DFT results

GGA-PBEsol run on Al₂SbP in P-4m2, tetragonal finished: bulk elastic modulus = 67 GPa
GGA-PBEsol run on hcp Mg finished: mean density of states in a window of roughly ±0.2 eV centred on E_F = 0.428 states/eV per atom, Drude ħω_p (rms average over x, y and z) = 7.675 eV, ħω_p,ab = 7.467 eV, intraband plasma frequency ω_p (E ∥ c) = 8.075 eV, (ρλ)_avg over directions = 9.772 10⁻¹⁶ Ω m², basal-plane resistivity scaling figure of merit (ρ_0λ) = 10.19 10⁻¹⁶ Ω m²
GGA-PBE run on GaAs, +3% (001) biaxial strain finished: mean atomic volume = 25 A^3/atom; vs experiment: unstrained GaAs (F-43m): volume 22.59 Å³/atom (diffraction)
r2SCAN+rVV10 run on KTaS₃ in Pm-3m, cubic finished: polycrystalline Poisson's ratio ν (Hill average) = 0.272, speed of sound (longitudinal, polycrystalline) = 5.819 km s⁻¹, polycrystalline transverse sound velocity = 3.256 km s⁻¹, Θ_D (elastic) = 382.1 K